At the r2SCAN level, GaBP₂ (space group P3m1) (+1.6% isotropic strain within the (11-20) plane) shows a computed smallest direct gap of 0.692 eV.
According to HSE06, IrAsTe (space group Pmn2₁) has a computed smallest direct gap of 1.871 eV.
At the HSE06 level, Mg₂CdZnS₄ (space group P3m1) (-1.2% isotropic strain within the (0001) plane) shows a computed smallest direct gap of 3.004 eV, a hole mass (harmonic mean over directions) of 0.671 m_e, an energy relative to the unstrained cell of 2.502 meV/atom and a mean in-plane stress, positive in tension of -1.371 GPa.
According to HSE06, CdSn2O2Cl2 (space group C2/m) has a computed smallest direct gap of 3.091 eV.
At the GW (G0W0 from PBE) level, Cu₂GaAlO₄ (space group P-3m1) shows a computed smallest direct gap of 3.535 eV.
As measured, unstrained AgGaSe2 (chalcopyrite, I-42d) has a band gap of 1.8 eV (298 K, direct). According to HSE06, silver gallium diselenide (space group P4₂/m) (keeping the AuGaSe₂ lattice) has a computed smallest direct gap of 3.669 eV and a median energy of the optical transitions of 6.727 eV.
At the HSE06 level, PbSnO₂ (space group Pmmn) shows a computed smallest direct gap of 0.884 eV and a median energy of the optical transitions of 3.620 eV.
According to HSE06, Sc₂MoO₆ (space group I-42m) (keeping the Lu₂MoO₆ lattice) has a computed smallest direct gap of 4.733 eV, an elastic constant C11 of 119.8 GPa, an elastic constant C12 of 87.81 GPa, an elastic constant C13 of 42.50 GPa, an elastic constant C33 of 180.3 GPa and an elastic constant C44 of -13.40 GPa.
According to vdW-DF-cx, Ga₂Se₂S (space group R3m) (remark: doubtful: the cells may differ in a second way, such as a distortion that only some of them made, so their differences needn't come from the stated change) has a computed smallest direct gap of 0.954 eV.
At the r2SCAN level, Ga₇P₂As₃Sb₂ (space group Cm) (at 0.5 GPa) shows a computed smallest direct gap of 0.576 eV.
According to rev-vdW-DF2, B2Cl3I3 (space group P-6) (at 1 GPa) has a computed smallest direct gap of 2.572 eV.
According to DSH, C₂H₈FN₄O₄P (space group Cc) has a computed smallest direct gap of 9.426 eV.
According to rVV10, C₁₂H₁₂N₂Te₂ (space group P-1) (at 1 GPa) has a computed smallest direct gap of 1.055 eV.
According to HSE06+D3(BJ), C₄H₈N₁₀O₈ (space group P-1) (+1.6% isotropic strain within the (010) plane) has a computed smallest direct gap of 3.812 eV.
Experimentally, unstrained TeO2 (alpha-TeO2 (paratellurite), P41212) has a smallest direct gap of 3.79 eV (powder, diffuse reflectance spectroscopy). At the GLLB-SC level, gamma-tellurium(IV) oxide (strained +2.25% in shear between [010] and [100]) shows a computed smallest direct gap of 5.263 eV.
At the HSEsol+SOC level, C₈H₈I₄ (space group P2₁/c) (keeping the C₈H₈Br₄ lattice) shows a computed smallest direct gap of 3.393 eV and a hole mass (harmonic mean over directions) of 1.044 m_e.